Simulation summary

We ran BEEF-vdW on a (100) slab of monoclinic FePd₆Zn₅ (No. 12) (film 13.0 angstroms in thickness) and found that its work function is 4.89 eV.
We ran HISS on a (001) slab of tetragonal Ra₂GeO₄ (No. 139) (film 13.3 angstroms in thickness) and found that its calculated direct gap Eg,dir is 3.632 eV.
We ran PBEsol on orthorhombic Mg₂SbPO₆ (No. 63) and found that its electron effective mass is 0.84 m₀.
We ran HSE06 on the Pb_Al defect in monoclinic Ga₂AlPAs₂ (No. 5) (on 1 of 6 sublattice sites) and found that its calculated width of the largest electronic gap close to EF is 1.043 eV and its calculated E_gap (HOMO-LUMO) is 0.000 eV.
When tetragonal VCr₄Al (No. 123) is calculated with LDA, the DOS within ~0.2 eV of EF is 1.043 states/eV per atom and the max. atomic spin moment ms is 0.000 μB.
When a (10-11) slab of trigonal Cr₂InCl₆ (No. 162) (film 12.7 angstroms in thickness) is calculated with r²SCAN+rVV10, the calculated energy band gap is 0.00 eV.
When FrNaTe (P4/nmm) is calculated with HSE06, the volume is 41.9 A^3/atom.
We ran PBEsol on a (100) slab of tetragonal ScAgTe₂ (No. 113) (film 13.4 angstroms in thickness) and found that its ionization potential is 5.22 eV.
When a (100) slab of tetragonal W₂IrRh (No. 139) (film 7.7 angstroms in thickness) is calculated with PBEsol, the work function is 4.84 eV.
When the Si_N defect (site 2 of 6) in monoclinic In₂GaAl₃N₆ (No. 6) (dopant: Si, 16.7%) is calculated with mBJ (remark: doubtful), the cell spin magnetic moment is 0.250 μB and the max. atomic spin moment ms is 0.066 μB.
When the Sᵢ⁰ defect in orthorhombic Hg₄S₂SeTe (No. 25) (32-atom simulation cell, with respect to the elemental phases) is calculated with r²SCAN+D4+SOC (remark: doubtful: it includes the strain energy of another functional's geometry), the formation enthalpy is 0.48 eV.
We ran PBEsol on the Au_Pt defect (next to 8 Ag and 4 Pt) in monoclinic Pt₅Ag₆ (No. 8) (on 1 of 15 sublattice sites) and found that its DOS within ~0.4 eV of EF is 0.527 states/eV per atom.
We ran HISS+SOC on Ti2TaMoC3 (P-1) and found that its calculated energy band gap is 0.00 eV.
When a (001) slab of monoclinic germanium(IV) oxide (No. 12) (film 19.6 angstroms in thickness) is calculated with MACE-MPA-0 (machine-learned potential), the γ_surf is 0.56 J/m2.
We ran PBEsol on monoclinic KAg₃Te₂ (No. 12) and found that its volume is 26.6 A^3/atom. Experimentally, KAg3Te2 (C2/m) has a volume of 27.66 Å³/atom (diffraction).
When monoclinic Ti₂Pd₃ (No. 12) is calculated with rMS-RPBEl, the DOS within ~0.4 eV of EF is 0.752 states/eV per atom.
When the V_Pd⁰ defect (next to 4 Mg, 6 Pd and 4 Sc) in tetragonal Mg₂ScPd₃ (No. 123) (periodic cell with 24 atoms) is calculated with LDA, the DOS within ~0.4 eV of EF is 0.483 states/eV per atom.
We ran rVV10 on a two-dimensional crystal of monoclinic InAt₃ (No. 12) (1 ML) and found that its calculated direct gap Eg,dir is 1.141 eV.
When a slab cut parallel to the (100) plane of Ir₄Al (~9 Å thick ({310} of the parent cubic lattice), outermost Ir replaced by Co) is calculated with PBEsol, the calculated energy band gap is 0.00 eV.
When the P_Te defect in hexagonal WMo₃Se₆Te₂ (No. 187) (on 1 of 6 sublattice sites) is calculated with HSE06+D3(BJ) (remark: doubtful), the calculated width of the largest electronic gap close to EF is 0.562 eV, the cell spin magnetic moment is 0.500 μB and the max. atomic spin moment ms is 0.102 μB.
We ran r2SCAN on the V_Ge⁰ defect in trigonal Sc₃ZnAl₃Ge₂ (No. 157) (27-atom simulation cell, with respect to the elemental phases) and found that its formation enthalpy is 2.43 eV.
When a slab cut parallel to the (11-20) plane of Zr₃O (~11 Å thick, outermost Zr replaced by Sn) is calculated with HSE06, the DOS within ~0.2 eV of EF is 0.422 states/eV per atom.
We ran r²SCAN+rVV10 on monoclinic NbVO₅ (No. 11) (remark: doubtful: it includes the strain energy of another functional's geometry) and found that its formation energy referenced to the P21/m phases of V₂O₅ and Nb₂O₅ is 36.37 meV atom⁻¹.
When a two-dimensional crystal of TiCrCl₆ is calculated with SOGGA, the mean in-plane stiffness (2D Young's modulus) is 22.68 N/m and the max. atomic spin moment ms is 2.988 μB.
We ran HSE06 on a (100) slab of tetragonal Rb₂PdH₄ (No. 139) (film 9.0 angstroms in thickness) and found that its geometric slab thickness excluding atomic radii is 8.205 Å and its separation of the closest pair of atoms is 1.628 Å.
When the (11-20) surface of Nb4AlC2As (P-6m2) (8.0 Å film) is calculated with PBEsol, the work function is 3.82 eV.
When a (311) slab of cubic TaW (No. 227) (film 3.9 angstroms in thickness) is calculated with r²SCAN+rVV10, the γ_surf is 3.73 J/m2.
When a (001) slab of orthorhombic perovskite lanthanum yttriate (film 8.8 angstroms in thickness) is calculated with WC (remark: doubtful: it includes the strain energy of another functional's geometry), the γ_surf is 1.24 J/m2.
We ran HSE06 on the Ti_Nb⁰ defect in tetragonal Y₂TiNbSi₂ (No. 115) (periodic cell with 24 atoms) and found that its DOS within ~0.4 eV of EF is 0.450 states/eV per atom and its max. atomic spin moment ms is 0.990 μB.
When MgGa3 (I4/mmm) is calculated with LDA, the DOS within ~0.4 eV of EF is 0.355 states/eV per atom.
We ran optPBE-vdW on a (110) slab of cubic VMnCoSi (No. 216) (film 7.9 angstroms in thickness) and found that its DOS within ~0.2 eV of EF is 0.755 states/eV per atom, its spin polarization near the Fermi level is 0.45 % and its max. atomic spin moment ms is 0.161 μB.
We ran AM05 on a neutral W vacancy (site 1 of 2) in TaW2CrN4 (P1) (32-atom cell, from the pure elements) (remark: doubtful: it includes the strain energy of another functional's geometry) and found that its formation enthalpy is 0.23 eV.